compound & symmetry & system & method & remark & calculated band gap [eV] & expt. \\
\hline
orthorhombic In₂ZnGeN₄ & Fmm2 & - & TPSSh & - & 1.07 & - \\
tetragonal InHg₂AgS₄ & I4̄2m & - & SCAN & doubtful: the gap is so narrow that the bands may be crossed or inverted & 0.12 & - \\
monoclinic CrTa₂Se₆ & C2/m & sheet, 1L & PBEsol+DMFT & - & 0.00 & - \\
tetragonal NiIrSi & P4/nmm & (100) surface, t_film = 12.2 Å & r²SCAN & - & 0.00 & - \\
MgCd4Te5 & R3m & (11-20) surface, 6.9 Å film & HSE & - & 2.42 & - \\
orthorhombic Ga₆ScY₅La₃ & F222 & - & GGA-PBEsol & - & 0.00 & - \\
tetragonal In₆Ir₄Sr & I4̄2m & (001) surface, t_film = 10.0 Å & optB88-vdW & - & 0.00 & - \\
tetragonal In₅YCa₄ & P4/mmm & (110) surface, t_film = 5.4 Å & HISS & - & 0.00 & - \\
Cr₆Ta₇ & - & (10-11) film, around 8 angstroms thick, outermost chromium swapped out for tungsten & HSE & - & 0.00 & - \\
CoTi2Se4 & C2/m & - & HSE & - & 0.00 & - \\
hexagonal CrTiAs & P6̄2m & (101̄0) surface, t_film = 17.0 Å & GGA-PBEsol & - & 0.00 & - \\
monoclinic Pb₄O₂SBr₂ & C2/m & sheet, 2 monolayers & HSE & - & 2.53 & - \\
monoclinic NiCo₃Ir & Cm & - & r²SCAN+rVV10 & - & 0.00 & - \\
trigonal Pd₂SrBaP₂ & P3̄m1 & (112̄0) surface, t_film = 8.3 Å & r²SCAN+SOC & - & 0.00 & - \\
tetragonal MnSr₂O₃Cl & P4/nmm & (100) surface, t_film = 3.9 Å & HSE & - & 1.71 & - \\
rhombohedral HfKTe₂ & R3m & - & HISS & - & 0.00 & - \\
orthorhombic SiTe & Cmc2₁ & - & HSE06+D3 & - & 1.02 & SiTe (amorphous): optical gap = 1.24 eV (mobility edge to mobility edge transition, pump-probe reflectivity) \\
hexagonal Cu₄Ti₃Ge₂ & P6̄2m & (101̄0) surface, t_film = 15.9 Å & HISS & - & 0.00 & - \\
monoclinic InSbS₂ & Cm & - & HSE & - & 0.75 & - \\
monoclinic Hg₄S₃Te & Pm & - & HISS & - & 0.28 & - \\
triclinic Ag₃MgCa₄Sr₄ & P1 & - & vdW-DF-cx & - & 0.00 & - \\
tetragonal BiAgOSe & P4/nmm & - & N12 & - & 0.38 & band gap = 0.95 eV (powder, diffuse reflectance) \\
rhombohedral Al₂NiSr & R3m & (112̄0) surface, t_film = 6.3 Å & HSE & - & 0.00 & - \\
hexagonal Zn₂Ni₆Ge & P6̄2m & (101̄0) surface, t_film = 17.6 Å & r²SCAN+rVV10 & - & 0.00 & - \\
ZnPd₂Fe & - & (110) film, thickness t ≈ 8 Å & r²SCAN & - & 0.00 & - \\
Li2BaCd2Ge2 & R-3m & (10-11) surface, 11.7 Å film & TM & - & 0.00 & - \\
GaPtSi & - & (101) film, ~10 Å thick, indexed on the ordered crystal's axes, outermost Ga replaced by Al & HSE & - & 0.00 & - \\
monoclinic PdCsBr₃ & C2/c & (110) surface, t_film = 6.3 Å & LDA (VWN) & - & 0.99 & - \\
tetragonal CrMo₄Ta₃ & P4/mmm & (110) surface, t_film = 8.9 Å & HSEsol & - & 0.00 & - \\
hexagonal CaBaAs₂ & P6̄m2 & (112̄0) surface, t_film = 14.2 Å & HSE & - & 0.20 & - \\
antifluorite Li₂O & - & (311) surface, t_film = 18.0 Å & HISS & - & 4.59 & bulk Li2O (Fm-3m): band gap = 8.0 eV (single crystal) \\
cubic SnAgBa & P2₁3 & - & GGA-PBEsol & - & 0.00 & - \\